rhodochrosite (manganese carbonate) | optB86b-vdW (remark: in its own antiferromagnetic order) | net magnetic moment μ: 0.00 μ_B/atom
Ni2MnIn [Fm-3m] | LAK | ΔH_f: -0.19 eV per atom [experiment: formation enthalpy = -98 kJ/mol, or -0.254 eV per atom (give or take 0.021, by direct reaction calorimetry)]
Ta₄AlC₃ MAX phase | r2SCAN0 | a: 3.074 Å | lattice constant c: 24.526 Å [experiment: a = 3.108, c = 24.057 Å (polycrystal, XRD)]
A15 V3Ga [Pm-3n] | revPBE+D3 | local spin moment on V: 0.12 μB
manganese metasilicate clinopyroxene | r2SCANh | mean atomic volume: 11.4 Å³/atom [experiment: volume = 11.39 Å³/atom (diffraction)]
iron trigallide [P4₂/mnm] | B3LYP | ΔH_f: 0.02 eV per atom [experiment: formation enthalpy = -99.2 kJ/mol (powder, 298 K, direct synthesis calorimetry)]
δ-titanium hydride | DFT-LDA | a: 4.341 Å [experiment: a = 4.458 Å (fcc, X-ray diffraction)]
cobalt phosphorus trisulfide [C2/m] | r2SCAN+rVV10 | mean atomic volume: 18.9 Å³/atom
boron sulfide-I | rev-vdW-DF2 | mean atomic volume: 19.5 Å³/atom [experiment: volume = 20.04 Å³/atom (diffraction)]
rock salt potassium bromide [Fm-3m] | BLYP | elastic modulus C33: 26.1 GPa | elastic modulus C44: 5.5 GPa | elastic modulus C66: 5.5 GPa [experiment: C44 = 5.08 GPa (B1, single crystal, 298 K, adiabatic)]
Heusler Ni₂TiGa | r2SCAN meta-GGA | a: 5.844 Å [experiment: a = 5.88 Å (diffraction)]
Ni [Fm-3m] | optB86b-vdW | elastic modulus C33: 298 GPa | elastic modulus C44: 138 GPa | elastic modulus C66: 138 GPa [experiment: C44 = 124.2 GPa (single crystal, 300 K)]
α-germanium selenide [Pnma] | r2SCAN+D4 | static dielectric constant ε_0: 18.0
Ba₆Al₄(B₆O₁₃)(B₆O₁₄)(BO₃)₂ [P-1] | SCAN | a: 7.012 Å | lattice parameter b: 13.888 Å | lattice constant c: 14.724 Å | α: 86.49 ° | crystallographic angle β: 89.04 ° | angle between the a and b axes: 83.45 °
potassium triborate [P2₁/c] | PBE0 | computed lowest direct bandgap: 7.70 eV
OsAl₂ [I4/mmm] | r2SCANh | computed E_gap: 0.94 eV
phenakite (beryllium silicate) | HSE06 hybrid DFT (remark: of the electrons alone, at long wavelengths) | index of refraction: 1.65 | birefringence: 0.0156 [experiment: refractive index = 1.65 (phenacite, at 589 nm, single value), size of the birefringence = 0.016 (phenakite, single crystal, at 589 nm)]
dicalcium ferrite [Pnma] | HSE06+D3 | effective isotropic shear modulus μ: 63.6 GPa | orientation-averaged Young's modulus: 166 GPa | Poisson coefficient ν in the isotropic approximation: 0.309 | elastic modulus C11: 222 GPa | elastic modulus C12: 98.4 GPa | elastic modulus C13: 100 GPa
rock-salt LaS [Fm-3m] | AM05 | mean atomic volume: 24.5 Å³/atom [experiment: volume = 25.08 Å³/atom (diffraction)]
bismuth thiophosphate [Ibca] | HSEsol | a: 10.978 Å | lattice parameter b: 10.583 Å | lattice constant c: 19.458 Å [experiment: a = 10.601, b = 11.112, c = 19.661 Å (diffraction, on the paper's own axes)]
kagome CsTi₃Bi₅ | vdW-DF2 | mean atomic volume: 34.4 Å³/atom
NaSi₃BO₈ [P-1] | vdW-DF-cx | bulk modulus K: 70 GPa [experiment: bulk modulus = 69.8 GPa (triclinic feldspar, B ordered in T1o, single crystal, 300 K, high-pressure single-crystal X-ray diffraction)]
6H-B Ba₃NiSb₂O₉ | HSE06 hybrid DFT | ΔH_f: -2.12 eV per atom
jeppeite (K2Ti6O13) [C2/m], on the r2SCAN structure | LC-ωPBE | computed E_gap: 9.93 eV [experiment: band gap = 3.5 eV (powder)]
aluminum oxyhydroxide [Pmn2₁] | LAK | mean atomic volume: 7.2 Å³/atom [experiment: volume = 7.05 Å³/atom (diffraction)]
holmium orthoferrite perovskite | HSE06 hybrid DFT | static dielectric constant ε_0: 25.7
gallium arsenide | HSE06+D3 | effective isotropic shear modulus μ: 49.8 GPa | orientation-averaged Young's modulus: 124 GPa | Poisson coefficient ν in the isotropic approximation: 0.241 | elastic modulus C11: 125 GPa | elastic modulus C12: 57.0 GPa | elastic modulus C13: 57.0 GPa [experiment: shear modulus = 48.8 GPa (zincblende, isotropic polycrystal average), Young's modulus = 117 GPa, Poisson's ratio = 0.24, C11 = 119 GPa (zincblende, 300 K, recommended value), C12 = 53.72 GPa (β-ZnS type, single crystal, 298 K)]
C15 CaAl₂ [Fd-3m] | LAK | mean atomic volume: 21.1 Å³/atom [experiment: volume = 21.49 Å³/atom (diffraction)]
Nb₃Ir [Pm-3n] | r2SCAN meta-GGA | ΔH_f: -0.49 eV per atom
chalcopyrite cadmium silicon phosphide | HSE06 hybrid DFT | computed lowest direct bandgap: 2.02 eV [experiment: smallest direct gap = 2.75 eV (chalcopyrite, 300 K, A, B, C transitions unresolved, electroreflectance)]
CaWO4 [I41/a], on the r2SCAN structure | diffusion Monte Carlo | binding energy per atom relative to free atoms: 6.36 eV per atom
cotunnite-type SrH2 [Pnma] | optB86b-vdW | computed lowest direct bandgap: 3.91 eV